crystal  symmetry  case  functional  remark  result  expt.
B2 LuZn  Pm-3m  -  PBEsol  -  density of states within about 0.2 eV of the Fermi energy 0.855 states/eV per atom; average v_F 4.046 10⁵ m/s  -
triclinic C4H5N3O2  P1  pressurized to 2 GPa  rVV10  doubtful: it relaxed to a cell whose proportions differ from the given one's by over 8%  volume per atom 8.4 Å^3/atom  C4H5N3O2 (P1) at ambient pressure: volume = 9.69 Å³/atom (105 K, diffraction)
orthorhombic ordered Cs1.5Rb0.5Se  Fmmm  -  r2SCAN  -  E_form -1.28 eV per atom  -
trigonal MgAt2  P-3m1  -  rev-vdW-DF2  -  bulk modulus 17 GPa  -